Na6Ge2Se7 (C2/c): theory against experiment

Volume. In the lab it is 26.40 Å³/atom (293 K, diffraction). Calculations give 25.81 Å³/atom with r2SCAN+rVV10.